Calculated properties

hexagonal LaScO3 in P6_3/mmc was studied in AM05, where its calculated smallest direct gap equals 3.399 eV. Measurements on LaScO3 (Pnma) find a band gap of 6.0 eV (onset of optical conductivity).

wurtzite ZnTe in P6_3mc was studied in WC, where its calculated band gap equals 1.28 eV. As measured, ZnTe (P63mc) has a band gap of 2.3 eV (nanostructure, micro-photoluminescence of single nanowires at room temperature).

cubic Pd3Zn in Pm-3m (+0.75% biaxial strain in the (001) plane) was studied in WC (remark: without LO-TO splitting), where its highest zone-center phonon frequency equals 228 cm⁻¹.

CoPb2I6 in C2/m was studied in r²SCAN+rVV10 (remark: doubtful), where its mean electron effective mass equals 5.66 electron masses.